{"formula": "Au3Cu3Sn2", "sg": "P-6m2, No. 187", "xc": "MACE-MPA-0 (machine-learned potential)", "elastic constant C44 [GPa]": 28.35}
{"formula": "CoNiGe2", "sg": "Pmc2_1, No. 26", "case": "under +2.25% shear between [100] and [010]", "xc": "PBE", "near-Fermi-level density of states (DOS, window half-width ≈ 0.2 eV) [states/eV per atom]": 0.364, "energy relative to the unstrained structure [meV per atom]": 1.745, "shearing stress [GPa]": 1.830}
{"formula": "Al3BN4", "sg": "Pm, No. 6", "case": "pressure: 6 GPa", "xc": "revPBE", "computed minimum vertical band gap [eV]": 4.423}
{"formula": "SbNbF8", "sg": "C2/m, No. 12", "xc": "LDA", "remark": "doubtful: the gap is so narrow that the bands may be crossed or inverted", "computed minimum vertical band gap [eV]": 0.736}
{"formula": "Mn3CoP4O16", "sg": "Pm, No. 6", "xc": "r²SCAN", "largest atomic spin magnetic moment [μB]": 3.750}
{"formula": "GeSi5C6", "sg": "P3m1, No. 156", "xc": "PBEsol", "mass per unit volume [g/cm3]": 3.722, "nearest-neighbor distance averaged over all atoms [Å]": 1.893, "unit-cell edge length a [Å]": 3.105, "lattice parameter c [Å]": 15.24, "average nearest-neighbor distance at the 4-coordinate Ge site [Å]": 1.940}
{"formula": "α-Al", "xc": "PBE", "near-Fermi-level density of states (DOS, window half-width ≈ 0.2 eV) [states/eV per atom]": 0.403, "Fermi-surface average of v_F [10⁵ m/s]": 15.13}
{"formula": "ZrSiC2", "sg": "P6_3mc, No. 186", "xc": "SevenNet-l3i5 (machine-learned potential)", "average volume per atom [Å^3/atom]": 14}
{"formula": "Si5GeN8", "sg": "Pm, No. 6", "case": "uniaxially strained by +3% along [100], zero transverse strain", "xc": "PW91", "computed minimum vertical band gap [eV]": 3.893}
{"formula": "zinc-blende BP", "sg": "F-43m", "case": "+1.6% biaxial strain in the (001) plane", "expt.": "BP (F-43m): smallest direct gap = 4.25 eV (film, photo- and electroreflectance)", "xc": "PBE0@PBE", "computed minimum vertical band gap [eV]": 4.677}
{"formula": "Mn4BO7", "sg": "P63", "xc": "r²SCAN", "magnetic moment [μB/atom]": 1.4}
{"formula": "cubic BaZrO3", "expt.": "band gap = 5.3 eV (cubic perovskite)", "xc": "GW (G₀W₀@PBE)", "computed E_g [eV]": 4.6}
{"formula": "VFeCl6", "case": "sheet", "xc": "revPBE", "workfunction [eV]": 6.3}
{"formula": "Li6LaYBi4", "sg": "P2/m, No. 10", "xc": "SevenNet-0+D3(BJ) (machine-learned potential)", "bulk modulus [GPa]": 43}
{"formula": "AuZn2", "sg": "I4/mmm, No. 139", "case": "uniaxial strain ε = +2.25% along [110]", "xc": "PBEsol", "remark": "without LO-TO splitting", "maximum zone-center phonon frequency (no LO-TO splitting) [cm^-1]": 180}
{"formula": "KZnAs", "sg": "P63mc", "expt.": "KZnAs (P63/mmc): volume = 26.43 Å³/atom (diffraction)", "xc": "AM05", "average volume per atom [Å^3/atom]": 29}